Simulation summary

At the PET-OMat-S+D3(BJ) (machine-learned potential) level, ordered SrTe0.25Se0.75 [R-3m] shows a lowest optical phonon at the zone centre (negative if imaginary) of 57.95 cm⁻¹.
According to hybrid DFT (HSE06), Pb3Hg2S3Te2 [R3m] has a density of 8.432 g/cm³, a mean distance to the nearest neighbour of 2.940 Å, a lattice constant a of 4.264 Å, a lattice constant c of 51.56 Å and a mean distance from the Hg site to its 6 nearest neighbours of 2.931 Å.
According to evGW0@PBEsol, Rb2CsIrO6 [Fm-3m] has a theoretical band gap of 2.32 eV.
At the DFT-PBEsol level, La3Y3Zn3AlGa2 [Imm2] shows a density of states within about 0.4 eV of the Fermi level of 0.791 states/eV per atom, a shear modulus (Hill average) of 33.75 GPa, a Young's modulus (Hill average) of 85.48 GPa, a highest zone-centre vibration of the computed cell of 231.1 cm⁻¹, an energy of mixing from LaYZnAl and LaYZnGa in the F-43m structure of -1.032 meV/atom and a Poisson's ratio (Hill average) of 0.266.
At the optB86b-vdW level, TaZnAl2 [I-4m2] (remark: without LO-TO splitting) shows a top optical phonon of 360 cm⁻¹.
According to DFT-PBEsol, Cs2GeF2Cl4 [I4/mmm] (at 4 gigapascals) (remark: without LO-TO splitting) has a top optical phonon of 547 cm⁻¹.
At the hybrid DFT (HSE06) level, Pb2Zn2STe3 [Pm] shows a theoretical band gap of 1.13 eV.
At the DFT (r2SCAN) level, GaAl3BP5 [R3m] shows a hole mass (harmonic mean over directions) of 0.330 m_e.
According to PET-MAD-S 1.6 (machine-learned potential), ordered Sn0.1Ge0.3Si0.6 [I-4m2] ([110] axis strained uniaxially by -3%) has a volume of 22.0 Å³ per atom.
At the SCAN+rVV10 level, TiPd7 [Fm-3m] (biaxially strained by +1.5% in the (001) plane) shows a density of states within about 0.2 eV of the Fermi level of 1.030 states/eV per atom.
According to DFT (LDA), Hf2Mo2C3N [Pmmm] has an energy of formation of -0.69 eV per atom.
According to AM05, CaCuAs [P63/mmc] has an energy of formation of -0.80 eV per atom.
According to HSE06+D3(BJ), InGa3Se4I4 [P1] (remark: doubtful) has a mean electron mass of 0.37 electron masses.
According to DFT (r2SCAN), Ge4SSeTe2 [R3m] (remark: without LO-TO splitting) has a top optical phonon of 238 cm⁻¹.
According to DFT (r2SCAN), ordered Mg0.5Zn0.5O [Pmmn] (biaxially strained by -0.75% in the (100) plane) has a lattice constant a of 3.018 Å, a lattice constant b of 4.200 Å, a lattice constant c of 5.944 Å, a density of 5.364 g/cm³, a mean distance to the nearest neighbour of 2.094 Å and a shortest distance from O to its first shell of neighbours of 2.092 Å.
According to r2SCAN+rVV10, SnS [P3m1] (biaxially strained by -0.75% in the (0001) plane) has a theoretical band gap of 0.35 eV. Experiment gives unstrained SnS (orthorhombic layered, Pnma) a band gap of 1.15 eV (80 K, optical absorption).
At the hybrid DFT (HSE06) level, ordered Cd0.2Zn0.8S [R3m] (+3.6% [0001]/[11-20] shear strain) shows a mean distance to the nearest neighbour of 2.363 Å, a shortest distance from Zn to its first shell of neighbours of 2.343 Å and a longest distance from Zn to its first shell of neighbours of 2.383 Å.
According to r2SCAN-L, V3Cr [Fm-3m] (at the lattice parameters of V3Mo) (remark: doubtful: the cells may be in different spin or electronic states, so their differences needn't come from the stated change) has a density of states within about 0.2 eV of the Fermi level of 1.540 states/eV per atom and a mean Fermi velocity of 3.402 10⁵ m/s.
At the r2SCAN+D3(BJ) level, BaSr5O6 [P-62m] shows a volume of 17.3 Å³ per atom.
According to DFT (r2SCAN), K5AuIBr3 [Cm] has a density of 3.318 g/cm³, a mean distance to the nearest neighbour of 3.313 Å, a lattice constant a of 15.82 Å, a lattice constant b of 4.744 Å, a lattice constant c of 11.64 Å and a β of the conventional cell of 119.5 °.
According to DFT (r2SCAN), Zn2CdAl2Se6 [P1] has a volume of 25.2 Å³ per atom.
At the PBEsol0 level, Zn2SnGeSb4 [I-4] shows a theoretical band gap of 1.20 eV.
According to MACE-MPA-0 (machine-learned potential), Be2Si2PSb3 [C2] has a lowest optical phonon at the zone centre (negative if imaginary) of 81.24 cm⁻¹.
At the GLLB-SC level, ScGaN2 [R-3m] shows a theoretical band gap of 3.16 eV.
At the hybrid DFT (HSE06) level, Ta6PdSb [Pm-3] shows a theoretical band gap of 0.00 eV.
According to MACE-MPA-0 (machine-learned potential), Ni3Pd [I4/mmm] has a lowest optical phonon at the zone centre (negative if imaginary) of 147.6 cm⁻¹.
At the PBEsol+DMFT level, Mo2GaC [P-6m2] shows a theoretical band gap of 0.00 eV. Measurements on Mo2GaC (MAX phase, P63/mmc) find a band gap of 0 eV (a metal, no gap).
At the DFT (LDA) level, Cd3HgSSe3 [Amm2] shows a theoretical band gap of 0.18 eV.
At the N12-SX level, Ca2AuSb [I4/mmm] shows a highest zone-centre vibration of the computed cell of 234.2 cm⁻¹.
According to r2SCAN+rVV10, MnCo3Ga2 [P2/m] has a net moment of 0.92 μB per atom.
According to PET-MAD-S 1.6 (machine-learned potential), Mg3CdSSeTe2 [Cm] (at 1 gigapascals) has a volume of 28.6 Å³ per atom.
According to DFT-PBEsol, CsMg2Cd2P3 [R-3m] (remark: doubtful) has a mean electronic relative permittivity of 9.149 and a long-wavelength refractive index (mean over directions) of 3.025.